Ag<sub>2</sub>Co<sub>6</sub>CuIrAl<sub>6</sub> [I4mm] by AM05 => magnetization M 0.50 μB/atom
Ti<sub>3</sub>Au<sub>4</sub>Al [I4/mmm], (100) slab, t<sub>film</sub> = 6.6 Å by r2SCAN (remark: doubtful) => vacuum work function 4.21 eV
B3P2As [P3m1], (11-20) surface, 9.8 Å film by SCAN+rVV10 => CBM depth below vacuum 4.97 eV
TiTaNbRh [F-43m] by PBEsol+DMFT => largest long-lived d-shell local moment in the paramagnetic state 0.190 μB, maximum equal-time d-shell moment 1.732 μB, quasi-particle mass in units of the bare band mass 1.122
monoclinic HfO2 [P21/c], Br substituting for O (3-fold site), 1 in 16 by LDA (remark: doubtful: the moment doesn't fit the electron count, so bands are partly filled on this k-mesh) => computed largest spacing between adjacent energy levels near the Fermi level 3.029 eV, computed HOMO-LUMO gap 0.000 eV; vs experiment: undoped HfO2 (monoclinic, P21/c): band gap 5.8 eV
scheelite-type barium tungsten oxide by r2SCAN+rVV10 => computed largest spacing between adjacent energy levels near the Fermi level 5.222 eV, computed HOMO-LUMO gap 5.222 eV
CoMoP2 [P63/mmc] by PBEsol+DMFT => largest long-lived d-shell local moment in the paramagnetic state 0.090 μB, maximum equal-time d-shell moment 1.725 μB, quasi-particle mass in units of the bare band mass 1.167
Ru<sub>2</sub>Co [P-3m1], (0001) slab, t<sub>film</sub> = 12.6 Å by LDA => computed VBM–CBM gap 0.00 eV
HfZrSe<sub>2</sub>Te<sub>2</sub> [Pm], freestanding sheet, 4-layer slab by rVV10 => DOS near E<sub>F</sub> (about ±0.2 eV) 0.178 states/eV per atom
LaYAsSb [R3m], (11-20) slab, t<sub>film</sub> = 6.5 Å by HSE12s (remark: doubtful: it includes the strain energy of another functional's geometry) => surface energy 1.21 J m⁻²
ordered PbSe<sub>0.5</sub>Te<sub>0.5</sub> [Pm], As<sub>Te</sub> center (site 2 of 3), 1 out of 6 by LDA (remark: doubtful: it includes the strain energy of another functional's geometry) => energy of substitution 0.93 eV
MoPtPdNi [P4mm], (110) slab, t<sub>film</sub> = 5.7 Å by PET-OMat-S (machine-learned potential) => surface energy 2.18 J m⁻²
MgAl<sub>2</sub>Se<sub>4</sub> [P-42m], In<sub>Al</sub> center, 1 out of 8 by SG4 => computed largest spacing between adjacent energy levels near the Fermi level 1.817 eV, computed HOMO-LUMO gap 1.817 eV
Na<sub>2</sub>Ga<sub>2</sub>GeS<sub>6</sub> [Fdd2], Pb<sub>Ge</sub> center, 1 out of 4 by HSE06 => unit cell dimension a 12.62 Å, b-axis lattice constant 23.11 Å, c-axis lattice parameter 7.414 Å, ⟨d⟩ from the doped site to its 4 NNs 2.476 Å, volume change per atom 1.824 %
Ir2AuTe4 [Fd-3m], I substituting for Te, 1 in 32 by BLYP (remark: doubtful: it includes the strain energy of another functional's geometry) => energy of substitution 0.58 eV
Sc<sub>5</sub>TeSe<sub>5</sub> [P-1], neutral Sc<sub>Se</sub> center (site 1 of 3), periodic cell with 33 atoms by r2SCAN => DOS near E<sub>F</sub> (about ±0.4 eV) 0.574 states/eV per atom
TaRu<sub>3</sub>Al<sub>2</sub> [P4/mmm] by mBEEF (remark: doubtful: it includes the strain energy of another functional's geometry) => formation energy -0.81 eV per atom
In<sub>7</sub>NP<sub>6</sub> [Imm2], neutral V<sub>In</sub> center (site 3 of 4), periodic cell with 28 atoms by r2SCAN => maximum host-atom displacement 0.405 Å
pyrite-type palladium dinitride, Sn<sub>Pd</sub> center, 1 out of 16 by N12 (remark: doubtful) => energy of substitution 1.07 eV
ThCr2Si2-type GdIr<sub>2</sub>Si<sub>2</sub>, (100) slab, t<sub>film</sub> = 4.0 Å by HSE06 (remark: not the ground state) => magnetization M 1.50 μB/atom
V2CoNi2Si4 [P3m1], Cu substituting for Ni (next to 2 Si and 6 V), 1 in 8 by r2SCAN (remark: doubtful) => DOS near E<sub>F</sub> (about ±0.4 eV) 0.528 states/eV per atom, DOS spin polarization near E<sub>F</sub> -4.03 %, total magnetic moment per cell 2.859 μB, max. atomic spin moment m<sub>s</sub> 1.402 μB
NaLiTiF<sub>6</sub> [P312] by SevenNet-0 (machine-learned potential) => formation energy -3.18 eV per atom
Co2NiSi3 [P-3m1], (10-10) surface, 13.5 Å film by HSE06 => DOS near E<sub>F</sub> (about ±0.2 eV) 0.374 states/eV per atom
orthorhombic AgCNS [Pnnm], Bi substituting for S, 1 in 8 by r2SCAN (remark: doubtful) => c-axis lattice parameter 4.136 Å
Y<sub>2</sub>NiIn [P4/mmm], (110) slab, t<sub>film</sub> = 12.0 Å by r2SCAN => surface energy 1.02 J m⁻²
CuCoS<sub>2</sub>, (11-20) thin film, thickness t ≈ 12 Å (ordered-cell indices), Cd substitution at the outermost Co sites by HSEsol => computed VBM–CBM gap 0.00 eV
Pt<sub>4</sub>Ni<sub>3</sub> [R3], neutral V<sub>Pt</sub> center (site 1 of 2), periodic cell with 28 atoms by r2SCAN => DOS near E<sub>F</sub> (about ±0.4 eV) 0.966 states/eV per atom, DOS spin polarization near E<sub>F</sub> -50.01 %, total magnetic moment per cell 16.16 μB, max. atomic spin moment m<sub>s</sub> 1.050 μB
stannite copper cadmium germanium selenide, Au<sub>Cu</sub> center, with 25% gold by HSE06 => computed largest spacing between adjacent energy levels near the Fermi level 0.687 eV, computed HOMO-LUMO gap 0.687 eV; vs experiment: undoped Cu2CdGeSe4 (I-42m): band gap 1.29 eV (300 K)
Mg4RhAu2Ag [R-3m], Sn substituting for Mg (next to 3 Ag, 4 Au, 6 Mg and 1 Rh), 1 in 16 by MS0 => DOS near E<sub>F</sub> (about ±0.4 eV) 0.299 states/eV per atom
FeRh<sub>4</sub>Si<sub>2</sub> [R-3m] by HSE06 => DOS near E<sub>F</sub> (about ±0.2 eV) 0.231 states/eV per atom, DOS spin polarization near E<sub>F</sub> -17.07 %, max. atomic spin moment m<sub>s</sub> 3.570 μB
KFeTi<sub>2</sub>O<sub>6</sub> [C2/c], F<sub>O</sub> center (site 3 of 3), 1 out of 24 by r2SCAN (remark: not the ground state) => unit cell dimension a 9.254 Å, b-axis lattice constant 11.51 Å, c-axis lattice parameter 6.235 Å, ⟨d⟩ from the doped site to its 2 NNs 2.039 Å, volume change per atom 0.274 %
Mg2RhAu [Fm-3m], Cu substituting for Rh, 1 in 8 by HSE06 => DOS near E<sub>F</sub> (about ±0.4 eV) 0.337 states/eV per atom